| compound | symmetry | theory | result | measured |
|---|---|---|---|---|
| CsLa₂CuTeS₃ | No. 63 | r²SCAN | density ρ 4.83 g/cm³; energy above the lowest-energy combination of other phases 4 meV per atom; cohesive energy of the solid 4.79 eV atom⁻¹ | - |
| LaRu2Ge2 | I4/mmm | r2SCAN+rVV10 | volume 19 Å^3/atom | - |
| wolframite indium orthotantalate | No. 13 | r2SCAN+rVV10 | volume 12 Å^3/atom | volume 11.98 Å³/atom (diffraction) |
| KOH | P21/c | HSE06 | calculated Eg 5.5 eV | - |